Simulation summary

crystal & space group & system & theory & remark & formation energy per atom [eV/atom] & measured \\
\hline
orthorhombic AlMo & Cmmm & - & DFT-PBEsol & doubtful: it includes the strain energy of another functional's geometry & -0.11 & - \\
cubic germanium(II) sulfide & Fm$\bar{3}$m & - & DFT (LDA) & - & -0.35 & GeS (orthorhombic, Pnma): formation enthalpy -69 kJ/mol \\
monoclinic V$_3$Mn$_3$Sn$_2$ & Pm & - & DFT (r2SCAN) & doubtful: it includes the strain energy of another functional's geometry & -0.04 & - \\
monoclinic InVSe$_4$ & P2$_1$/c & moments aligned ferromagnetically & DFT (r2SCAN) & doubtful: it includes the strain energy of another functional's geometry & -0.58 & - \\
monoclinic Li$_3$FeNi$_4$O$_8$ & C2/m & - & PBE+U & - & -1.55 & - \\
La3FeAl2O9 & P4/mmm & - & DFT-PBEsol & - & -3.05 & - \\
CaZnGe2O6 & P4/mmm & - & DFT-PBE & - & -1.49 & - \\
orthorhombic TiMo$_3$S$_4$Se$_4$ & Pmm2 & - & DFT (r2SCAN) & doubtful: it includes the strain energy of another functional's geometry & -0.90 & - \\
trigonal GaYN$_2$ & P3m1 & - & PET-OMAD-S (machine-learned potential) & - & -0.94 & - \\
trigonal GdYbAl$_2$O$_6$ & P$\bar{3}$m1 & - & MACE-MPA-0 (machine-learned potential) & - & -3.08 & - \\
cubic MoSi & P2$_1$3 & - & TPSS & doubtful: it includes the strain energy of another functional's geometry & -0.40 & - \\
tetragonal SnZnO$_2$ & P4mm & - & SevenNet-l3i5+D3(BJ) (machine-learned potential) & - & -1.20 & - \\
cubic CuIn & Pm$\bar{3}$m & - & DFT-PBEsol & - & 0.12 & - \\
hexagonal ordered K$_{0.5}$Li$_{0.5}$S & P6$_3$/mmc & - & DFT (LDA) & doubtful: it includes the strain energy of another functional's geometry & -1.00 & - \\
monoclinic ordered WSe$_{0.75}$Te$_{1.25}$ & Pm & - & rev-vdW-DF2 & - & -0.14 & - \\
monoclinic MoNi$_3$Ge$_2$Si$_2$ & Pm & - & PET-OMat-S (machine-learned potential) & - & -0.22 & - \\
cubic Cu$_2$NiSn & F$\bar{4}$3m & - & DFT-PBE & - & -0.04 & Cu2NiSn (alloy, Fm-3m): formation enthalpy -56.39 kJ/mol (298 K, tin solution drop calorimetry) \\
rhombohedral Li$_2$VNbO$_6$ & R3 & - & DFT-PBEsol & - & -2.49 & - \\
In5Ga3Se8 & P3m1 & - & DFT (r2SCAN) & doubtful: it includes the strain energy of another functional's geometry & -0.66 & - \\
trigonal CdPbPCl & P3m1 & - & rev-vdW-DF2 & - & -0.22 & - \\
rhombohedral B$_2$AsSb & R3m & - & DFT-PBEsol & - & 0.24 & - \\
LaNiZn2 & Cmmm & - & DFT-PBE & doubtful: it includes the strain energy of another functional's geometry & -0.34 & - \\
monoclinic titanium trialuminide & C2/m & - & DFT (LDA) & - & -0.17 & TiAl3 (I4/mmm): formation enthalpy -146.44 kJ/mol, or -0.37944 eV/atom (298 K) \\
trigonal BiSbCl$_3$I$_3$ & P3 & - & PBE+D3(BJ) & - & -0.86 & - \\